Simulation summary

Q: What does HSE06 give for triclinic V2Mo2O11 [P1]?
A: The theoretical minimum vertical gap between the valence and conduction bands is 2.67 eV and the theoretical band gap with SOC is 2.67 eV.

Task: estimate the r2SCAN+rVV10 result for HgBeTe2 [I-42d].
Answer: hydrogenic acceptor binding energy 25.6 meV, effective acceptor Bohr radius aA 19.1 Å and static relative permittivity εr screening a point charge 14.6

Q: What does r2SCAN give for the (131) surface of W3CoB3 [Cmcm] (no spin)?
A: The specific surface energy is 3.38 J/m^2.

Task: estimate the r2SCAN result for Fe7Pd6 [Pbam].
Answer: formation energy of the most stable exchange antisite pair 0.47 eV

Task: estimate the r2SCAN result for tetragonal V4Os [I4/m].
Answer: formation energy -0.34 eV per atom

Task: estimate the PBEsol result for ScZr2Pt2 [I4/mmm].
Answer: area-averaged γ of the equilibrium crystal shape (ECS) 1.60 J/m^2, flatness of the Wulff construction 1.08, equilibrium crystal shape (ECS) elongation 1, degree of sphericity of the equilibrium crystal habit 0.93 and formation energy E_f of 5 nm NPs -0.681 eV per atom

Task: estimate the HSE06 result for triclinic Cu7HfMo3O16(CO4) [P1].
Answer: atomic volume 13.6 Å^3/atom

Q: What does r2SCAN+U give for monoclinic LiNi16IrO18 [Cm]?
A: The bulk modulus is 203 GPa.

Task: estimate the r2SCAN result for hexagonal DyRhIn [P-62m] (remark: 4f moments left out).
Answer: magnetic moment per atom 0.00 μB per atom

Q: What does HSE06 give for triclinic Na3CuNb2Sb2O12 [P-1]?
A: The theoretical energy gap is 1.83 eV.

Task: estimate the DD-r2SCANH with spin-orbit coupling result for hexagonal Ba4Ca8H21F3 [P-62m].
Answer: lowest direct band-to-band transition energy minus band gap in DD-r2SCANH 0.15 eV

Q: What does HSE06 give for triclinic Li2CaMo6Se8 [P-1]?
A: The theoretical minimum vertical gap between the valence and conduction bands is 1.94 eV and the theoretical band gap with SOC is 1.79 eV.

Task: estimate the r2SCAN result for rhombohedral Mg25Al2O28 [R-3m].
Answer: density 3.59 g/cc, decomposition energy (negative if stable) 16 meV per atom and atomization energy per atom 5.35 eV per atom

Task: estimate the HSEsol result for triclinic La3Mg4Cd4Hf2Ta3O24 [P1].
Answer: theoretical minimum vertical gap between the valence and conduction bands 4.82 eV, density 7.75 g/cc and decomposition energy (negative if stable) 58 meV per atom

Q: What does r2SCAN+rVV10 give for trigonal Mg3Sn2B4 [P-3m1]?
A: The density is 4.54 g/cc, the decomposition energy (negative if stable) is 103 meV per atom, the atomization energy per atom is 4.26 eV per atom and the density of states at the Fermi level is 0.28 per eV per atom.

Task: estimate the r2SCAN+U result for HgMnO3 [P-1].
Answer: modulus of rigidity 36 GPa and modulus of elasticity in tension 98 GPa

Task: estimate the r2SCAN result for the (001) surface of Lu6Sc5SiO17N [Cm] (remark: may be polar).
Answer: specific surface energy 1.96 J/m^2

Task: estimate the RPBE result for monoclinic La12PtBi6Se5(132) surface [C2/m].
Answer: DFT (RPBE) adsorption energy for N* -0.86 eV

Q: What does r2SCAN give for monoclinic Mg2As2O7 [P21]?
A: The theoretical minimum vertical gap between the valence and conduction bands is 4.29 eV.

Task: estimate the r2SCAN+rVV10 result for orthorhombic KCuS [Pnma].
Answer: formation energy -0.83 eV per atom

Q: What does r2SCAN give for tetragonal RbLa2Au4(001) surface [I4/mmm]?
A: The specific surface energy is 0.32 J/m^2.

Q: What does r2SCAN+rVV10 give for hexagonal CsTi18B18O6N6 [P-62m]?
A: The bulk modulus is 146 GPa.

Task: estimate the r2SCAN+rVV10 result for orthorhombic Pd33Se4 [Amm2].
Answer: area-averaged γ of the equilibrium crystal shape (ECS) 0.94 J/m^2, fractional area of the dominant set of symmetry-equivalent faces on the Wulff polyhedron 64 %, flatness of the Wulff construction 3.35, equilibrium crystal shape (ECS) elongation 1.04 and formation energy E_f of 5 nm NPs 0.095 eV per atom

Q: What does r2SCAN+rVV10 give for tetragonal ordered Cs0.5Na0.5HfTa16Bi2 [P4mm]?
A: The area-averaged γ of the equilibrium crystal shape (ECS) is 0.45 J/m^2, the fractional area of the dominant set of symmetry-equivalent faces on the Wulff polyhedron is 85 %, the flatness of the Wulff construction is 10.60, the equilibrium crystal shape (ECS) elongation is 1 and the degree of sphericity of the equilibrium crystal habit is 0.42.

Q: What does r2SCAN give for tetragonal Ca2InThTe4(100) surface [I4/mmm] (remark: on (100), next to Th)?
A: The DFT-r2SCAN reaction barrier for CH4 dissociation starting from the free molecule and clean surface is 1.02 eV, the ΔE‡_diss(CH4*, r²SCAN) is 1.22 eV and the r2SCAN transition-state energy for CH4 dissociation is 1.02 eV.

Task: estimate the r2SCAN result for orthorhombic MnFeOs3 [Cmcm].
Answer: maximum local moment m_max 2.98 μ_B

Task: estimate the r2SCAN result for tetragonal Pd4Zn3Al(112) surface [P4/mmm] (slab: large).
Answer: C adsorption energy (r2SCAN) 4.03 eV, r²SCAN adsorption energy of CH3 0.84 eV and difference in adsorption energy (C minus CH3) at the r2SCAN level 3.19 eV

Q: What does r2SCAN+U give for CuV2O6 [P-1] (remark: the magnetic order is undecided)?
A: The maximum local moment m_max is 0.65 μ_B, the magnetisation μ0M is 0.00 T and the energy gain of the FM state over the most stable alternative spin configuration is 0.0 meV per magnetic atom.
When CuV2O6 (P-1) is measured, the ordered moment is 0.72 μB (triclinic, for Cu, 0 K, powder neutron diffraction with NMR extrapolation).

Q: What does r2SCAN give for trigonal Y25Al6Zr3N24 [P-3m1]?
A: The magnetic moment per atom is 0.00 μB per atom.

Q: What does r2SCAN give for cubic LiMgRhSi(111) surface [F-43m] (remark: on the Mg side of (111), nearest to Mg and Rh)?
A: The DFT-r2SCAN reaction barrier for H2 dissociation starting from the free molecule and clean surface is 0.45 eV, the r2SCAN transition-state energy for H2 dissociation is 0.45 eV and the energy of dissociatively adsorbed H2 with adjacent fragments, using the r²SCAN functional is 0.00 eV.

Task: estimate the r2SCAN result for tetragonal CrFeCo4Si2 [P4/mmm].
Answer: modulus of rigidity 125 GPa and modulus of elasticity in tension 319 GPa

Task: estimate the r2SCAN result for tetragonal LaIr2Ge2(001) surface [I4/mmm].
Answer: work function 2.13 eV